Crystal, Space group, System, experiment, Method, Mean atomic volume [Å3/atom]
Ge3 Rh1 Sr1, I4mm, under an applied pressure of 2.5 GPa, -, HSE06, 19.5
Cu1 Mo4 Nb1 Pt2, P-4m2, -, -, PBEsol, 15.1
half-Heusler MgNiSb, -, -, -, PBEsol, 18.1
A15 Nb3Au, -, -, volume 17.56 Å³/atom (diffraction), LDA, 16.9